Ta2AlC MAX phase (P63/mmc); optB88-vdW (remark: without LO-TO splitting); top zone-centre optical mode 652 cm-1
NaCl-type strontium oxide; vdW-DF3-opt2 (remark: without LO-TO splitting); top zone-centre optical mode 213 cm-1 [experimental value: highest zone-centre phonon 227 cm⁻¹ (infrared dielectric response)]